{"compound": "LaAuZn2Si", "space_group": "#44", "method": "DFT (r2SCAN)", "DOS within ~0.2 eV of EF [states/eV per atom]": 0.335}
{"compound": "fluorite-type MgF2", "space_group": "#225", "experiment": "MgF2 (P42/mnm): bulk modulus 101.9 GPa (298 K, ultrasonic pulse superposition)", "method": "GAM", "incompressibility [GPa]": 105}